Computed values

Crystal, Space group, System, Theory, Result, experiment
CdScCsBr6, P312, "(11-20) surface, 14.0 Å slab", HSE06 hybrid DFT, theoretical smallest direct gap 4.142 eV, -
Ca2SF2, P-3m1, -, r²SCAN+D3(BJ), theoretical smallest direct gap 4.081 eV, -
Fr2AsOF5, I4mm, "(100) surface, 9.5 Å film", HSE06 hybrid DFT, theoretical smallest direct gap 5.019 eV, -
W4MoS6Te4, Cm, "sheet, 1 layer", HISS+SOC, theoretical smallest direct gap 1.575 eV, -
MoWS4, Pc, -, GW (G0W0@PBEsol), theoretical smallest direct gap 2.066 eV, "MoWS4 (alloy, P63/mmc): smallest direct gap 1.92 eV (80 K, reflectance)"
MgTe, Pmmn, -, DFT (PBEsol), theoretical smallest direct gap 2.280 eV, MgTe (F-43m): band gap 3.5 eV (quoted in the Experimental column of Table 1)
HfIn2SiO7, Cm, "(010) surface, 13.2 Å slab", HISS, theoretical smallest direct gap 5.161 eV, -
TaRb2FrTe4, I-42m, "(100) surface, 8.7 Å slab", HISS, theoretical smallest direct gap 2.328 eV, -
Pb4S3Se, P21/m, "(001) surface, 11.9 Å slab", HSE06 hybrid DFT, theoretical smallest direct gap 1.803 eV, -
ZnRe2O8, P-3m1, "sheet, 1 layer", HSE03, theoretical smallest direct gap 5.297 eV, -
PbRhZrLi, F-43m, -, rMS-RPBEl, theoretical smallest direct gap 1.894 eV, -
PtNa2Se2, Cmc21, "(100) surface, 7.4 Å slab", DFT (PBEsol), theoretical smallest direct gap 0.752 eV, -
HfPbO3, R-3, "(11-20) surface, 5.6 Å slab", HSE06 hybrid DFT, theoretical smallest direct gap 4.087 eV, "bulk HfPbO3 (perovskite, Pbam): band gap 3.4 eV (optical measurement)"
TaLaN2O, Pbcm, -, r2SCAN meta-GGA, theoretical smallest direct gap 1.823 eV, "TaLaN2O (alloy, Imma): band gap 2.0 eV (optical measurement)"
BiSBr, P21/m, "nanosheet, 3-layer", HSE06+D3, theoretical smallest direct gap 2.709 eV, "BiSBr (Pnma): smallest direct gap 1.97 eV (nanostructure, diffuse reflectance)"
Zn4BeS5, R3m, -, HISS, theoretical smallest direct gap 4.191 eV; hole mass (harmonic mean over directions) 0.450 m_e, -
Hg3Cd2Te5, Imm2, "(100) surface, 6.9 Å slab", BEEF-vdW, theoretical smallest direct gap 0.981 eV, -
Ga3InSe4, P2/m, "nanosheet, 1-layer", DFT-LDA, theoretical smallest direct gap 1.740 eV, -
Bi2Te2Se, P21/m, -, optB86b-vdW, theoretical smallest direct gap 0.521 eV, Bi2Te2Se (R-3m): band gap 0.3 eV
Na5Cl4Br, C2/m, "(110) surface, 3.8 Å slab", v2-sregTM, theoretical smallest direct gap 4.412 eV, -
AsP3, Cm, "nanosheet, 4-layer", HSE06+D3(BJ), theoretical smallest direct gap 0.847 eV, -
Ag2NaAsO4, I-42m, "(100) surface, 4.9 Å slab", HISS, theoretical smallest direct gap 3.237 eV, -
MgCdZn2Te4, P3m1, "(11-20) surface, 8.8 Å film", DFT-LDA, theoretical smallest direct gap 2.092 eV, -
HfSnS4, Pmc21, "sheet, 2 layers", HSE06+D3, theoretical smallest direct gap 1.958 eV, -